Compound & Symmetry & Case & experimental value & Method & Remark & Result \\
\hline
tetragonal ordered KLiSe0.5Te0.5 & #99 & uniaxial strain ε = -1.2% along [110] & - & LDA & - & mean atomic volume 24.8 Å³ per atom \\
rhombohedral Hg1 Pb4 S1 Se4 & #160 & - & - & r2SCAN+SOC & - & E_f -0.36 eV per atom \\
tetragonal Ga1 Ru2 Sc3 & #123 & - & - & HSE & - & theoretical bandgap energy 0.00 eV \\
AlB2-type ZrB2 & P6/mmm & +0.5% biaxial strain in the (10-10) plane & - & HSE & - & theoretical bandgap energy 0.00 eV \\
tetragonal ordered Ca0.25Sr0.75S & #123 & - & - & HSE & - & theoretical bandgap energy 3.40 eV \\
rhombohedral In1 O6 Y1 Zn3 & #160 & - & - & GGA-PBEsol & doubtful & average electronic part of the relative permittivity 5.026; isotropically averaged refractive index n(λ → ∞) 2.242 \\
cubic Mn1 Nb1 & #221 & - & - & GGA-PBEsol & - & DOS near E_F (about ±0.2 eV) 0.339 states/eV per atom; average Fermi velocity 6.423 10⁵ m/s; Hill shear modulus 95.18 GPa; VRH-averaged elastic modulus E 252.1 GPa; second-order elastic constant C11 451.8 GPa; second-order elastic constant C12 132.9 GPa \\
rhombohedral Ag1 Cl1 Cs2 & #160 & - & - & MACE-MPA-0 (machine-learned potential) & without LO-TO splitting & highest phonon wavenumber at q = 0 (without LO–TO splitting) 89 cm⁻¹ \\
monoclinic ordered Cd0.5Mg0.5S0.5Se0.5 & #8 & - & - & HSE & - & cell parameter a 15.39 angstrom; b 4.186 angstrom; lattice parameter c 7.251 angstrom; theoretical density 3.990 g/cm³; avg. NN distance r_NN 2.523 angstrom; β (conventional cell) 118.0 deg \\
orthorhombic Pt1 Rb2 Se2 & #71 & +3.6% isotropic strain within the (100) plane & - & HSE & - & mean atomic volume 31.6 Å³ per atom \\
WNi2Al3 & P4/mmm & - & - & GGA-PBEsol & - & mean atomic volume 12.8 Å³ per atom \\
trigonal ordered TiTa0.5Nb1.5 & #156 & - & - & r²SCAN & - & mean atomic volume 17.7 Å³ per atom \\
cubic Cs2 F6 Na1 Rh1 & #225 & - & - & r2SCAN50 & - & theoretical E_g (direct) 8.877 eV \\
tetragonal In1 Nb3 Zn2 & #123 & - & - & GGA-PBEsol & without LO-TO splitting & highest phonon wavenumber at q = 0 (without LO–TO splitting) 245 cm⁻¹ \\
orthorhombic Ge1 Hf1 & #63 & - & - & GGA-PBEsol & doubtful & average Fermi velocity 4.708 10⁵ m/s \\
trigonal ordered Cd0.75Hg0.25S0.25Te0.75 & #156 & - & - & PBEsol+SOC & doubtful: it includes the strain energy of another functional's geometry & E_f -0.34 eV per atom \\
YOsGe3 & I4mm & - & - & PET-MAD-S 1.6 (machine-learned potential) & without LO-TO splitting & highest phonon wavenumber at q = 0 (without LO–TO splitting) 289 cm⁻¹ \\
PbGeAs2 & I-42d & - & - & LDA & without LO-TO splitting & highest phonon wavenumber at q = 0 (without LO–TO splitting) 269 cm⁻¹ \\
cubic Cs1 Ga1 H4 & #216 & - & - & r²SCAN & - & theoretical density 2.793 g/cm³; avg. NN distance r_NN 1.870 angstrom; cell parameter a 7.892 angstrom; average distance from the Ga site to its 4 nearest neighbors 1.585 angstrom \\
tetragonal Al1 Cu1 Mg4 & #97 & - & - & GGA-PBEsol & - & minimum optical phonon frequency ω_min at the Γ point (imaginary modes negative) 116.3 cm⁻¹; 300 K lattice-scattering resistivity in the basal plane 8.367 μΩ·cm; phonon contribution to the c-axis resistivity at 300 K 8.667 μΩ·cm; electron-phonon interaction constant lambda 0.360; electronic MFP λ_e (T = 300 K) 13.85 nm \\
GaSi5 & P-3m1 & - & - & PET-MAD-S 1.6 (machine-learned potential) & doubtful: it relaxed to a cell whose proportions differ from the given one's by over 8% & E_f 0.65 eV per atom \\
CaBa4Se3S2 & Cm & - & - & r²SCAN & doubtful & conduction-band effective mass 0.44 m_0 \\
wurtzite GaP & #186 & - & GaP (wurtzite, P63mc): band gap 2.13 eV (nanostructure, 4 K) & CAM-B3LYP & - & theoretical E_g (direct) 4.843 eV \\
rhombohedral Cu3 Pd1 & #166 & - & Cu3 Pd1 (P4/mmm): volume 12.50 Å³/atom (diffraction) & HSE & - & mean atomic volume 13.0 Å³ per atom \\
orthorhombic As2 Ba1 Cu1 & #63 & -1% isotropic strain within the (001) plane & - & GGA-PBEsol & - & DOS near E_F (about ±0.2 eV) 0.334 states/eV per atom; E(ε) − E(0) 1.806 meV atom⁻¹; direction-averaged in-plane stress σ_ip (positive for tension) -1.306 GPa \\
YZrNi4Ga2 & P-6m2 & - & - & LDA & - & mean atomic volume 14.5 Å³ per atom \\
monoclinic Cd1 Cu2 Pb1 S2 Se2 & #5 & +3.6% shear, axes [010] and [100] & - & SG4 & - & DOS near E_F (about ±0.2 eV) 0.245 states/eV per atom; E(ε) − E(0) 2.353 meV atom⁻¹; τ_shear 0.906 GPa \\
tetragonal Eu1 F1 Li1 S1 & #129 & - & - & LDA (VWN) & - & theoretical bandgap energy 0.17 eV \\
orthorhombic Mo2 P4 Ta1 W1 & #38 & - & - & r²SCAN & - & DOS near E_F (about ±0.2 eV) 0.350 states/eV per atom \\
orthorhombic Ge1 O4 Zr1 & #65 & - & - & revM11 & - & theoretical E_g (direct) 8.877 eV \\
hexagonal Ag1 In1 Ni2 & #194 & same cell size and shape as MgNi2In & - & GGA-PBEsol & - & intrinsic resistivity at 300 K 13.1 μΩ·cm \\
trigonal ordered Cd0.5Hg0.5MnTe2 & #156 & same cell size and shape as CdHgZn2Te4 & - & HSE & - & total magnetic moment per atom 1.25 μB/atom \\